Computed values

tetragonal OsO2 (#136) (-1.5% (110) biaxial strain) was studied in PET-OMat-S (machine-learned potential), where its energy relative to the unstrained cell equals 10.77 meV/atom and its mean in-plane stress, positive in tension equals -10.70 GPa. tetragonal NbZrC2 (#123) was studied in PBEsol, where its longitudinal speed of sound in a polycrystal equals 8.595 km/s, its transverse speed of sound in a polycrystal equals 5.205 km/s and its elastic Debye temperature equals 752.4 K. Within PET-MAD-S 1.6 (machine-learned potential), hexagonal SrNaP (#189) is found to have a formation energy of -1.01 eV/atom. trigonal Sn2InPd2Au (#164) was studied in PET-MAD-S 1.6 (machine-learned potential), where its volume equals 20.0 Å³/atom. Sr4SeO3 (Pm-3m) was studied in HSE06@PBE, where its calculated band gap equals 4.08 eV. Within PBEsol, cubic MgRh (#221) (in the RhAl lattice) is found to have a Drude plasma energy (mean over directions) of 7.647 eV and a resistivity times mean free path, ρλ (mean over directions) of 7.146 10⁻¹⁶ Ω m². hexagonal Ti (#191) was studied in PET-OMAD-S (machine-learned potential) (remark: without LO-TO splitting), where its highest zone-center phonon frequency equals 204 cm-1. Within GFN1-xTB (tight binding), zinc-blende InP (#216) (+0.75% (111) biaxial strain) is found to have an energy relative to the unstrained cell of 1.122 meV/atom and a mean in-plane stress, positive in tension of 0.896 GPa. In (R-3m) was studied in PBEsol, where its volume equals 32.1 Å³/atom. Experimentally, In (I4/mmm) has a volume of 25.49 Å³/atom (diffraction). Within PBEsol, tetragonal B3N2As (#119) (+0.8% (001) biaxial strain) is found to have an elastic constant C33 of 499.2 GPa, an elastic constant C44 of 246.4 GPa, an energy relative to the unstrained cell of 1.764 meV/atom, a mean in-plane stress, positive in tension of 4.318 GPa, a Poisson's ratio (Hill average) of 0.155 and a longitudinal speed of sound in a polycrystal of 10.81 km/s. CaF2-type CoSi2 (under an applied pressure of 20 GPa) was studied in MACE-MPA-0 (machine-learned potential) (remark: without LO-TO splitting), where its highest zone-center phonon frequency equals 370 cm-1. pyrite FeS2 (under an applied pressure of 10 GPa) was studied in HSE06, where its calculated smallest direct gap equals 1.778 eV.